| Crystal | Symmetry | Case | expt. | Method | Remark | Result |
|---|---|---|---|---|---|---|
| V | Pm-3n | (001) facet, thickness t = 11.2 Å | V (Im-3m): work function = 4.12 eV (thermionic) | LDA | - | E_vac − EF 4.49 eV |
| Zr2Co2Al | P4/mbm | neutral Co_Al, vs. pure elements, 30 atoms/cell | - | r2SCAN | - | ΔEf 0.56 eV |
| TaPtIn | F-43m | - | - | LDA | - | calculated band gap 0.97 eV |
| Bi2SSe2 | Pnma | - | - | r2SCAN | - | calculated minimum direct energy gap 1.367 eV |
| TiMoC2 | R-3m | Pb_Mo, 1 out of 7 | - | WC | - | mean density of states in a window of roughly ±0.4 eV centred on EF 0.340 states/eV per atom |
| Al8C2S5O3 | P1 | - | - | HSE06 | - | density ρ 2.552 g/cc; mean NN distance 1.965 Å; cell parameter a 5.603 Å; unit-cell edge length b 5.747 Å; c 9.873 Å; average distance from O to its 3 nearest neighbors 1.846 Å |
| Ni3GeSi2 | P21/m | - | - | r2SCAN+rVV10 | - | mean atomic volume 11.8 Å^3/atom |
| ZrSe2I2 | - | Te_Se (site 1 of 2) in a sheet, 1 out of 12 | - | HSE06 | doubtful | E_vac − E_VBM 6.33 eV |
| AgAuGa2Se4 | I-4 | Na_Ag, 1 out of 5 | - | r2SCAN+D3(BJ) | - | ΔE_sub -1.83 eV |
| Al2NP | P-4m2 | Ge_N, 1 out of 8 | - | SevenNet-0 (machine-learned potential) | - | ΔE_sub 2.04 eV |
| Pb3Zr2TiO9 | P3m1 | neutral v_O (next to 1 Ti and 1 Zr), supercell of 30 atoms | - | r2SCAN | - | average displacement of first-nearest-neighbor atoms away from the defect site 0.170 Å; largest displacement of a host atom 0.439 Å |
| ordered PbS0.5Se0.5 | P4mm | N_S, 1 out of 8 | undoped PbS0.5Se0.5 (alloy, Fm-3m): band gap = 0.33 eV (300 K) | HSE06 | - | calculated widest band gap in the vicinity of the Fermi level 0.566 eV; calculated HOMO-LUMO energy gap ΔEHL 0.000 eV |
| Al2PAs | C2/m | Si substituting for P, 1 in 12 | - | r2SCAN+SOC | - | mean density of states in a window of roughly ±0.4 eV centred on EF 0.214 states/eV per atom |
| Y2Ni4ZnAs3 | P-4m2 | neutral v_Y, vs. pure elements, 30 atoms/cell | - | LDA | doubtful: it includes the strain energy of another functional's geometry | ΔEf 4.69 eV |
| WSi3O8 | C222 | - | - | r2SCAN | - | heat of formation -2.36 eV/atom |
| Zr6GaBi | Pm-3 | Hg_Ga, 1 out of 4 | - | r2SCAN | - | ΔE_sub 0.31 eV |